Experimentally, SiO2 (P3221) has a volume of 12.56 Å³/atom (diffraction). MACE-MPA-0+D3(BJ) (machine-learned potential) gives quartz (silicon(IV) oxide) (P3221, trigonal) an average volume per atom of 13 Å³ per atom.
PBE+D3(BJ) gives Bi2OS2 (P4/nmm, tetragonal) an average volume per atom of 22 Å³ per atom.
PBEsol gives Ge2SnSiO8 (P1) an average volume per atom of 17 Å³ per atom.
PBE predicts that Nb2MnSi6 (C222) has an average volume per atom of 14 Å³ per atom.